Calculated properties

O₈TiV₃ (space group No. 10), under 5 GPa by r2SCAN → atomic volume 9.8 A^3/atom
GeS (space group No. 186) by rev-vdW-DF2 → atomic volume 22.3 A^3/atom; vs expt.: GeS (Pnma): volume = 20.54 Å³/atom (diffraction)